calcium bismuth zirconium oxide (Ca2BiZrO6) in R3 / DFT (r2SCAN) / energy of formation: -2.74 eV/atom
SrAl2Se2S2 in Cccm / r2SCAN+rVV10 and r2SCAN / electron polaron mass: 1.0 m_e
barium zinc oxide (BaZnO2) in P3121, Mn_{Zn}, Δμ at the growth limit of lowest defect ΔH_f / r2SCAN with HSE06 band edges / formation energy with Fermi level at valence band top (charge 0): 0.44 eV
lithium scandium titanium sulfide (Li3ScTi2S6) in P-1 / hybrid DFT (HSE06) / calculated band gap: 1.35 eV
TiC2N6H12F6 in C2/m / r2SCAN+rVV10 / rms displacement at 298 K (F, a): 0.153 Å / rms displacement at 298 K (F, b): 0.174 Å / rms displacement at 298 K (F, c): 0.197 Å
BaSrO2 in R-3m, Fe on Sr's site / r2SCAN with HSE06 band edges / emission width at 300 K (electron capture at charge +2): 0.74 eV
Cr-Ir compound CrIr5 in Cmmm / r2SCAN with spin–orbit coupling / magnetic anisotropy constant: 5.18 MJ/m³ / magnetic anisotropy energy: 2.7 meV per magnetic atom
Pt-Zn-In compound Pt4Zn3In in I4/mmm / DFT (r2SCAN) / field gradient Vzz (Pt): 16.1 ×10²¹ V/m² / field gradient's asymmetry (Pt): 0.13
Ti-Ni-Au compound TiNiAu in I4mm / DFT (r2SCAN) / field gradient Vzz (Au): -18.9 ×10²¹ V/m² / field gradient's asymmetry (Au): 0.00 / quadrupole coupling size (Au): 250 MHz / highest NQR line (Au): 125 MHz
KIrAsO6 in P312 / DFT (r2SCAN) / quadrupole coupling size (Ir): 134 MHz / highest NQR line (Ir): 67.3 MHz
AuGeTe4 in C2/m / r2SCAN+rVV10 / field gradient Vzz (Au): -6.35 ×10²¹ V/m² / field gradient's asymmetry (Au): 0.14 / quadrupole coupling size (Au): 84.0 MHz / highest NQR line (Au): 42.1 MHz
Pd-Au-Bi compound Pd2AuBi2 in C2/m / DFT (r2SCAN) / field gradient Vzz (Au): 18.5 ×10²¹ V/m² / field gradient's asymmetry (Au): 0.89 / quadrupole coupling size (Au): 245 MHz / highest NQR line (Au): 138 MHz
KNiAl2(PO4)3·2H2O in C2/c, at T = 300 K / r2SCAN+U / four phonon percent of heat carrying phonons scattering: 18
KIr(HF2)F4 in P1 / DFT (r2SCAN) / quadrupole coupling size (Ir): 310 MHz / highest NQR line (Ir): 159 MHz / quadrupole coupling size (H): 0.052 MHz
Fe-Co-Pt compound Fe2CoPt8 in C2/m / r2SCAN with spin–orbit coupling / magnetic anisotropy constant: 1.18 MJ/m³ / magnetic anisotropy energy: 0.39 meV per magnetic atom / magnetic anisotropy field: 3.5 T / magnetic hardness parameter: 1.44 / bound on the energy product: 142 kJ/m³
lead zirconium titanium oxide (Pb5ZrTi4O15) in Cmm2, Nb_{Ti}, 4e position (0, 0.1, 0.45), grown under conditions most conducive to this defect / r2SCAN with HSE06 band edges (remark: further charges may be stable) / formation energy with Fermi level in mid gap: -0.22 eV
W-Al compound WAl5 in R-3c / DFT (r2SCAN) / mean Bader charge (W): -4.29 e / mean Bader charge (Al): 0.86 e
vanadium nickel germanide (VNiGe) in Pnma / DFT (r2SCAN) / Neel temperature: 449 K / fastest magnon speed: 69 km/s
CaMg3(CO3)4 in R32 / DFT (r2SCAN) / electron polaron mass: 7.6 m_e
rhombohedral GeTe / BEEF-vdW / isotropic shear modulus: 17.1 GPa / isotropic Young's modulus: 41.9 GPa / isotropic Poisson's ratio: 0.224 / elastic constant C11: 71.8 GPa / elastic constant C12: 17.6 GPa / elastic constant C13: 15.6 GPa; vs observed: shear modulus 20 GPa (resonant ultrasound spectroscopy at room temperature), Young's modulus 50.9 GPa (resonant ultrasound spectroscopy at room temperature), Poisson's ratio 0.27 (resonant ultrasound spectroscopy at room temperature)
silver copper iridium chloride (AgCu2IrCl8) in P-1, Ir-193 Moessbauer spectrometry / DFT (r2SCAN) / quadrupole splitting (Ir): 1.59 mm/s / field gradient Vzz (Ir): 9.46 ×10²¹ V/m² / field gradient's asymmetry (Ir): 0.76
Mg-Pd-Au compound Mg6PdAu in I4/mmm / DFT (r2SCAN) / field gradient Vzz (Pd): 0.08 ×10²¹ V/m² / quadrupole coupling size (Pd): 1.34 MHz / highest NQR line (Pd): 0.403 MHz / field gradient Vzz (Au): 4.92 ×10²¹ V/m² / field gradient's asymmetry (Au): 0.00
Sr2BiScO6 in P21/c, Bi on Sc's site, in the growth that favours it most / r2SCAN with HSE06 band edges (remark: further charges may be stable) / formation energy with Fermi level in mid gap: 0.11 eV
strontium gallium tantalum oxide (Sr2GaTaO6) in I4/m, at T = 300 K / DFT (r2SCAN) / lattice thermal conductivity (a): 3.1 W/(m K) / lattice thermal conductivity (b): 3.1 W/(m K) / lattice thermal conductivity (c): 4.0 W/(m K)